Computed values

compound; space group; case; functional; remark; result; expt.
rock-salt MgS; Fm-3m; +3% biaxial strain in the (001) plane; PBE+D3; without LO-TO splitting; top optical phonon 283 cm-1; unstrained MgS (Fm-3m): highest zone-centre phonon 240 cm⁻¹ (infrared spectroscopy)
Cd6SeS2Te3; P31m; -; DFT-PBEsol; without LO-TO splitting; top optical phonon 263 cm-1; -
MgSn3S4; R-3m; -; DFT-PBE; -; "density 4.520 g/cm³; mean distance to the nearest neighbour 2.827 Å; lattice constant a 4.027 Å; lattice constant c 39.92 Å; mean distance from the Mg site to its 6 nearest neighbours 2.708 Å"; -
orthorhombic sodium borofluoride; -; +2% biaxial strain in the (001) plane; DFT (LDA); -; computed smallest direct gap 8.449 eV; -